First-principles data

| crystal | symmetry | system | theory | remark | result | lab value |
|---|---|---|---|---|---|---|
| orthorhombic CaMgAgAuZn | C222$_{1}$ | - | r2SCAN | - | volume per atom 21.1 Å³ per atom | - |
| Mn2CoGe | F-43m | -2% biaxial strain in the (001) plane | LDA | - | volume per atom 10.9 Å³ per atom | - |
| otavite (CdCO3) | R-3c | at 4.5 GPa | PBEsol | without LO-TO splitting | highest-frequency Γ mode without LO–TO splitting 1417 cm-1 | CdCO3 (R-3c) at ambient pressure: highest zone-centre phonon 1393 cm⁻¹ (powder, Raman at ambient conditions) |
| rhombohedral KNbO3 | R3m | - | PET-OMAD-S+D3(BJ) (machine-learned potential) | - | volume per atom 12.6 Å³ per atom | KNbO3 (P4mm): volume 12.98 Å³/atom (diffraction) |
| tetragonal ordered Mg$_{0.2}$Zn$_{0.8}$S$_{0.2}$Te$_{0.8}$ | I$\bar{4}$ | - | r2SCAN+D3(BJ) | - | volume per atom 26.9 Å³ per atom | - |
| orthorhombic HfNiGe | Pnma | same cell size and shape as TiNiGe | r2SCAN | - | nearest-neighbor distance averaged over all atoms 2.426 Å; average distance from the Hf site to its 11 nearest neighbors 2.763 Å | - |
| Sr4S3O | C2/m | - | PBEsol | - | polycrystalline shear wave velocity 2.539 km s⁻¹; Debye temperature from elastic constants 292.7 K | - |
| hexagonal TiPdGe | P$\bar{6}$m2 | - | PBEsol | - | formation energy from the elements -0.71 eV/atom | - |
| rock-salt SnTe | - | +3% strain along [110], no Poisson relaxation | PBEsol | - | nearest-neighbor distance averaged over all atoms 3.136 Å; shortest center-to-vertex distance in the Sn coordination polyhedron 3.136 Å; maximum distance from Sn to its first-shell neighbors 3.183 Å | - |
| tetragonal In$_{4}$Bi$_{3}$Se | I$\bar{4}$2m | - | r2SCAN+SOC | - | volume per atom 37.8 Å³ per atom | - |
| trigonal SrCoO$_{6}$Cl | P312 | - | RPA@r2SCAN | - | formation energy from the elements -0.73 eV/atom | - |
| trigonal MgYPt$_{2}$Al$_{2}$ | P$\bar{3}$m1 | - | LDA | - | volume per atom 17.4 Å³ per atom | - |
| tetragonal ScHfAg$_{4}$ | P4/mmm | - | r2SCAN+SOC | - | density of states within about 0.2 eV of the Fermi energy 0.420 states/eV per atom | - |
| monoclinic Na$_{2}$TlInBr$_{4}$ | P2/m | +3% strain along [100], no Poisson relaxation | MACE-MPA-0 (machine-learned potential) | - | lowest zone-center optical phonon frequency (negative if imaginary) 25.95 cm-1 | - |
| tetragonal BiGaO$_{2}$S | P4mm | - | LDA | - | formation energy from the elements -1.50 eV/atom | - |
| tetragonal Zr$_{4}$AgZn | P4/mmm | - | MACE-MPA-0 (machine-learned potential) | - | arithmetic mean of the Voigt and Reuss shear moduli 33.40 GPa; E$_{VRH}$ 90.20 GPa; elastic tensor component C$_{11}$ 144.8 GPa; elastic tensor component C$_{12}$ 63.31 GPa; elastic tensor component C$_{13}$ 94.73 GPa; elastic tensor component C$_{33}$ 109.6 GPa | - |